First-principles data

Crystal & Space group & Method & Result & observed \\
\hline
bcc K & - & r2SCAN+D4 & calculated energy band gap 0.00 eV & band gap 0 eV (a metal, no gap) \\
tetragonal InLiO & P4/mmm, No. 123 & RPBE & volume 14.4 Å3/atom & - \\